GaP (F-43m), on the lattice of InP by PBEsol (remark: without LO-TO splitting) => top zone-centre optical mode 261 cm-1 [experiment: unstrained GaP (zinc blende, F-43m): highest zone-centre phonon = 367 cm⁻¹ (Raman spectroscopy)]
cubic CsSnBr3 (Pm-3m) by CHGNet 0.3.0 (machine-learned potential) => modulus of rigidity (Hill average) 1.45 GPa, Hill-averaged Young's modulus 4.23 GPa, single-crystal elastic constant C11 25.12 GPa, single-crystal elastic constant C12 14.81 GPa, single-crystal elastic constant C44 0.38 GPa, Poisson's ratio νH in the Hill approximation 0.461
Li2AuBi (F-43m) by r2SCAN => DOS near EF (about ±0.2 eV) 0.109 states/eV per atom
cubic Na3SbS4 by r2SCAN => heat of formation -0.95 eV/atom
ordered Si0.5Ge2.5N4 (Pm), +1.5% biaxial strain in the (001) plane by r2SCAN => effective mass of electrons 0.28 m_e
Ag2InGaTe4 (Ama2) by SevenNet-l3i5 (machine-learned potential) => highest zone-center phonon frequency of the computed cell 187.9 cm-1, relative energy vs. I-4 ordering 36.29 meV atom⁻¹
TiTaGe2 (Pmm2) by MACE-MPA-0 (machine-learned potential) (remark: without LO-TO splitting) => top zone-centre optical mode 231 cm-1
ordered In0.5Al0.5N (P3m1), -0.5% uniaxial strain along [0001] by GW (G₀W₀@PBE) => calculated min. direct gap 1.947 eV [experiment: In0.5Al0.5N (alloy, wurtzite, P63mc): optical gap = 2.56 eV (film, sputtered on sapphire, degenerate n-type 10^20-10^21 cm-3, Burstein-Moss shifted)]
4H-SiC, +4.5% biaxial strain in the (0001) plane by Tersoff (force field) => elastic strain energy 70.44 meV atom⁻¹, direction-averaged in-plane stress σip (positive for tension) 22.22 GPa
Cd2SeTe (P-4m2) by LDA => heat of formation -0.43 eV/atom
WC (P63mc) by LDA => DOS near EF (about ±0.2 eV) 0.441 states/eV per atom
NaLaBiI (P4/mmm) by r2SCANh => calculated min. direct gap 0.493 eV